Simulation summary

KBaLaI6 (P312) by HSE06 → calculated band gap 4.51 eV
LiRb2AsO4 (Cmc2_1) by PBE → volume 17.7 Å³/atom; vs observed: volume 16.88 Å³/atom (diffraction)